DFT results

At the PBEsol level, LaSnBi in Cmcm shows a phonon-limited resistivity at 300 K of 19.4 μΩ cm.

According to HSE06, Hg2Se4Sn in I-4 has a calculated band gap of 1.01 eV.

According to r2SCAN, CdNa2S4Si in I-4 has a formation energy of -1.08 eV/atom.

At the a calculation of effective masses (r2SCAN on HSE06's structure, without spin-orbit coupling) level, GeP2S2Zn3 in Pmc21 shows a mean hole mass of 0.53 mₑ, a density-of-states mass of the electrons of 0.39 mₑ, an electron mass in the lightest direction of 0.13 mₑ, an electron mass in the heaviest direction of 0.89 mₑ, an electrons' distance to the next band at their edge of 0.32 eV and a density-of-states mass of the holes of 0.95 mₑ.

At the PBEsol level, AgC2ISc4 in P-6m2 shows a volume of 17.4 Å³/atom.

At the PBEsol level, Ag2NaP2Sr in P-3m1 shows a resistivity at 300 K of a square wire 8 nm wide of 25.3 μΩ cm.

According to r2SCAN+rVV10, F10H4K3Rh in P-1 has a volume of 13.6 Å³/atom.

According to r2SCAN+rVV10, AlBaFSi in P3m1 has a volume of 22.4 Å³/atom.

According to r2SCAN+rVV10, 2H-tungsten diselenide has a density of 9.15 g/cm³, an energy above competing phases of -614 meV/atom and a cohesive energy of 5.21 eV/atom. As measured, it has a density of 9 g/cm³ (hexagonal) and a cohesive energy of 5.13 eV per atom (heats of formation).

According to r2SCAN+rVV10, NPdSr in P4/mmm has a net magnetic moment of 0.00 μB/atom.

According to PBEsol, BeNiSiY in Cmcm has a volume of 14.9 Å³/atom.

At the r2SCAN+rVV10, from the optical spectrum level, C2IrK2 in P-3m1 shows a plasma energy of the free electrons of 4.66 eV.

According to G0W0 from r2SCAN (with r2SCAN's spin-orbit coupling added), GeH2K3NO3 in P-1 has a calculated least direct gap by G0W0 with spin-orbit coupling of 6.26 eV and a calculated excess of the least direct gap over the band gap by G0W0 with spin-orbit coupling of 0.08 eV.

At the r2SCANh level, AlInO4Si in P21/c shows a volume of 15.0 Å³/atom.

According to r2SCAN, KNaO3Pb2 in P213 has a net magnetic moment of 0.00 μB/atom.

At the r2SCAN+rVV10 level, Sb2O3 (antimony trioxide) in C2/m shows a net magnetic moment of 0.00 μB/atom.

According to PBEsol, CaSn2 in P63mc has a phonon-limited resistivity at 300 K along the best direction of 44.51 μΩ cm, a ratio of the highest to the lowest resistivity by direction of 1.30, a phonon-limited resistivity at 77 K by Ziman's formula of 9.76 μΩ cm, a rise of the phonon-limited resistivity with temperature at 300 K of 0.347 % per K, a Drude lifetime of the electrons at 300 K of 35.7 fs and a plasma energy in PBEsol of 1.69 eV.

According to Boltzmann equation in PET-MAD (on a structure that the potential relaxed and DFT didn't), B2Na2O6Pt in R-3 (temperature: 300, grain: 20) has a free path beyond which half of the heat is carried at 300 K by the Boltzmann equation in a learned potential of 23.7 nm and a mean lattice thermal conductivity in grains of 20 nm at 300 K by the Boltzmann equation in a learned potential of 2.9 W/(m K).

At the r2SCAN, of the electrons alone level, Sc2(CN2)3 in C2/m shows a birefringence of 0.790 and a refractive index of 2.079.

At the r2SCAN level, Cu2K3S3 in P-62m shows a volume of 24.2 Å³/atom.

At the r2SCAN+rVV10 with independent particles and r2SCAN+rVV10's gap level, CsScTe2 in P63/mmc (gap: own, wavelength: 589, thickness: 500) shows an electronic permittivity by independent particles of 7.72.

At the HSE06 level, BiLiO5Pb3 in Cm shows a volume of 20.4 Å³/atom.

According to rev-vdW-DF2, GeTeZr in P4/nmm has a density of 7.44 g/cm³, an energy above competing phases of -63 meV/atom and a states at Fermi level of 0.19 per eV per atom. Experiment gives it a density of 7.51 g/cm³ (tetragonal, directly measured, not X-ray).

At the GW (G0W0 from r2SCAN) level, ThNCl in P4/nmm (start: r²SCAN) shows a calculated band gap of 4.09 eV. Measurements on it find a band gap of 3.79 eV (UV-vis diffuse reflectance).

At the r2SCAN level, H2NSc2 in P-3m1 shows an energy above competing phases of 5 meV/atom.

According to r2SCAN+rVV10, averaged at 300 K, NaCl-type silver iodide has a mean hole mass of 0.50 mₑ.

According to r2SCAN+rVV10, AlAsCl6 in P-3 has a highest vibration at Γ, without the longitudinal shift of 465 cm⁻¹, a strongest Raman line between 120 and 400 cm⁻¹ of 392 cm⁻¹, a scattering efficiency of the strongest Raman line between 120 and 400 cm⁻¹ of 311.4 10⁻⁹ per cm and steradian, a scattering efficiency of all the Raman lines between 120 and 400 cm⁻¹, longitudinal ones aside of 780.4 10⁻⁹ per cm and steradian and a share of the strongest Raman line between 120 and 400 cm⁻¹ in the spectrum's area of 30 %.

According to r2SCAN, BiN2Th2 in I4/mmm has a net magnetic moment of 0.00 μB/atom.

At the r2SCAN's bands with HSE06's correction to the gap (without spin-orbit coupling) level, Cl6SiTl2 in Fm-3m (temperature: 600, doping: 21) shows a calculated band gap of the bands used, negative for an overlap of 3.87 eV.

According to r2SCAN+rVV10, Br6Li3Sb in C2/m has a volume of 25.9 Å³/atom.

According to PBEsol, Al2RuTc in Fm-3m (wavelength: 633, thickness: 10) has a redness a* of 31, a yellowness b* of 25, a chroma C* of 40, a share of sunlight that a flat surface absorbs of 25 %, a transmittance of daylight through a film 10 nm thick of 70 % and a width of the hyperbolic range of photon energy of 0.00 eV.

According to r2SCAN, gamma-lead orthovanadate has a density-of-states mass of the electrons of 11.98 mₑ, an electron mass in the lightest direction of 4.64 mₑ, an electron mass in the heaviest direction of 5.46 mₑ, an electrons' distance to the next band at their edge of 0.05 eV, a density-of-states mass of the holes of 7.34 mₑ and a hole mass in the lightest direction of 1.62 mₑ.